Simulation summary

When MnP-type zirconium monotelluride (external pressure of 3 GPa) is calculated with DFT-r2SCAN, the density of electronic states g(E) within roughly 0.2 eV on either side of the Fermi level is 0.377 states/eV per atom. We ran DFT (LDA) on Li3AuS2 in R32 and found that its me* is 0.64 m0. We ran PBEsol+D3(BJ) on triclinic C26H26Br2N2O3 in P-1, no. 2 and found that its calculated minimum direct band gap is 1.068 eV. When SrSc4Ga5 in P4/mmm is calculated with PET-OMAD-S (machine-learned potential), the min. optical phonon freq. at Γ (imag. as negative) is 61.08 cm^-1. When tetragonal Ni2N (dinickel nitride) in P4_2/mnm, no. 136 is calculated with PBEsol+DMFT, the largest lasting magnetic moment of any d shell in the paramagnetic regime is 0.144 μB, the maximum short-time (τ = 0) d-shell moment is 1.111 μB and the ratio of the quasiparticle effective mass to the band mass is 1.445. When monoclinic Ga4CaO7 in C2/c, no. 15 (sheared by +4.5% between the [100] and [010] axes) is calculated with DFT-r2SCAN (remark: doubtful: the cell may not be fully relaxed), the calculated minimum direct band gap is 3.245 eV. When orthorhombic Ga2CoHf in Cmcm, no. 63 is calculated with DFT-r2SCAN, the ρ is 10.51 g cm⁻³, the mean nearest-neighbor separation is 2.467 Å, the lattice constant a is 3.990 Å, the b is 9.402 Å and the average distance from the Hf site to its 13 nearest neighbors is 2.924 Å. When tetragonal Ga2In in I4/mmm, no. 139 (+3% isotropic strain within the (001) plane) is calculated with DFT-HSE06, the density of electronic states g(E) within roughly 0.2 eV on either side of the Fermi level is 0.389 states/eV per atom and the average band velocity magnitude at EF is 14.29 10⁵ m/s. We ran DFT-PBEsol on hexagonal Pd6CuSb2 in P-62m, no. 189 and found that its volume is 15.8 Å3/atom. When orthorhombic Zr4P3O in Cmmm, no. 65 is calculated with DFT-r2SCAN, the ρ is 5.806 g cm⁻³, the mean nearest-neighbor separation is 2.505 Å, the lattice constant a is 7.268 Å, the b is 10.25 Å, the lattice parameter c is 3.637 Å and the average distance from the P site to its 6 nearest neighbors is 2.600 Å. We ran DFT-HSE06 on monoclinic HfPbK2Se4 in P2/m, no. 10 and found that its calculated band gap is 1.18 eV. When orthorhombic Pb2FeTaO6 (lead iron tantalate) in Pmm2, no. 25 is calculated with HSE12s (remark: not the ground state), the maximum spin magnetic moment on a single atom is 4.328 μB. Measurements on Pb2FeTaO6 (alloy, R3m) find an ordered moment of 3.08 μB (for Fe, 10 K, neutron powder diffraction). We ran SCAN+rVV10 on tetragonal SnCd4Se5 in I-4, no. 82 (keeping the Cd4ZnSe5 lattice) and found that its me* is 0.51 m0. We ran DFT-HSE06 on L12-ordered CuAu3 and found that its heat of formation is -0.05 eV per atom. In the lab, CuAu3 (phase not stated) shows a formation enthalpy of -16.1 kJ/mol (298 K). We ran WC on rhombohedral AgF2H in R-3m, no. 166 (external pressure of 4 GPa) and found that its volume is 11.0 Å3/atom. When tetragonal ordered Zr2.5Ti1.5CoAg3 in I4mm, no. 107 (external pressure of 5 GPa) is calculated with DFT-r2SCAN (remark: doubtful), the volume is 17.3 Å3/atom.